crystal; symmetry; case; experiment; theory; remark; result
ScIn3Ga2Al4N10; C2, no. 5; -; -; HSE06; -; computed band gap 2.83 eV
Eu2O2S(10-11) surface; P-3m1, no. 164; 11.9 Å film; -; HSE06; -; largest spin moment on one atom 6.005 μB
In5N3P2; R3m, no. 160; neutral Va_P defect (site 1 of 2), 30-atom cell, from the pure elements; -; mBEEF; doubtful: it includes the strain energy of another functional's geometry; formation energy 0.62 eV
Fr2PdSe2; Immm, no. 71; Cl_Se defect, 1 in 14; -; HSE06; -; substitution energy -0.21 eV
Na2ZnSn2S6; Fdd2; -; a = 12.951, b = 23.58, c = 7.285 Å (293 K, diffraction, on the paper's own axes); r²SCAN; -; "lattice constant a 13.06 Å; lattice constant b 23.70 Å; lattice constant c 7.327 Å"
Pb5SnTe6; P2/m, no. 10; Sb_Te defect (site 2 of 4), 1 in 12; -; r²SCAN; doubtful: the cells may differ in a second way, such as a distortion that only some of them made, so their differences needn't come from the stated change; "lattice constant a 7.932 Å; lattice constant b 4.541 Å; lattice constant c 11.41 Å; mean distance from the doped site to its 6 nearest neighbours 3.161 Å; change in volume per atom -0.573 %"
LaPtGe2; Cmcm; (001) surface, 8.8 Å film; -; PBEsol; -; density of states within about 0.2 eV of the Fermi level 0.507 states/eV per atom
KAs; P212121, no. 19; neutral Va_K defect (5-fold site), 32-atom cell, K-rich; -; TM; doubtful: it includes the strain energy of another functional's geometry; formation energy 1.68 eV
InAs; P42/mnm; (001) surface, 4.3 Å film; InAs (F-43m): electron affinity 4.9 eV (300 K); PBEsol; -; electron affinity 3.72 eV
VW3N4; Imm2; (100) surface, 5.7 Å film; -; PBEsol; -; density of states within about 0.2 eV of the Fermi level 0.554 states/eV per atom
CoSnF6(10-10) surface; R-3, no. 148; 4.5 Å film; -; PBEsol; -; electron affinity 6.26 eV
HfN; -; thin (11-20)-oriented layer, about 8 Å thick, with Zr for the outermost Hf; -; r²SCAN; -; density of states within about 0.2 eV of the Fermi level 0.327 states/eV per atom